compound & symmetry & case & functional & remark & result & experiment \\
\hline
MgCoTi2O6 & R3 & - & GGA-PBE & doubtful & electron effective mass m* 5.96 mₑ & - \\
beta-tin & I41/amd & - & GGA-PBE & - & cell volume per atom 28 Å³ per atom & volume 27.05 Å³/atom (diffraction) \\
TiSi2O6 & C2 & +2% uniaxial strain along [010] & GGA-PBEsol & - & hole conductivity effective mass (directional harmonic mean) 2.675 mₑ; strain energy E_s 0.409 meV/atom; σ (uniaxial, tension positive) 0.905 GPa & - \\
Ba2LaAg5S6 & C2/m & - & MS2 & - & electron effective mass m* 0.57 mₑ & - \\
Li2CoNiO4 & Imma & started as Imma (form 1) & r²SCAN & - & net magnetization 0.1 Bohr magnetons per atom & - \\
Mg3Al2O6 & R3m & +1.6% biaxial strain in the (0001) plane, other dimensions held & rigid-ion Morse (force field) & - & strain energy E_s 6.373 meV/atom; average in-plane stress (tensile positive) 5.872 GPa & - \\
Ge2MoCrTe6 & - & 2D form & GGA-PBE & - & cell length a 6.975 Å; mean nearest-neighbor separation 2.626 Å; geometric thickness (center to center of the outermost atoms) 3.483 Å & - \\
hcp Mg & P63/mmc & - & GGA-PBE & - & lowest optical phonon frequency at Γ (imaginary shown as negative) 163.7 cm⁻¹ & - \\
Be2NiZnAl2 & Pm & - & PET-OMat-S (machine-learned potential) & without LO-TO splitting & maximum zone-center phonon frequency (no LO-TO splitting) 583 cm⁻¹ & - \\
Ta3SbO10 & Pmm2 & - & GGA-PBEsol & - & density 7.080 g cm⁻³; mean nearest-neighbor separation 1.933 Å; cell length a 3.852 Å; b-axis lattice constant 3.853 Å; c-axis lattice parameter 13.03 Å; ⟨d_NN⟩ (Sb site, 6-fold coordination) 1.985 Å & - \\
Ti3PtSi4 & Pm & - & MACE-MPA-0 (machine-learned potential) & - & cell volume per atom 15 Å³ per atom & - \\
La3ScO6 & P3m1 & - & r²SCAN & doubtful: it includes the strain energy of another functional's geometry & formation energy per atom -3.7 eV per atom & - \\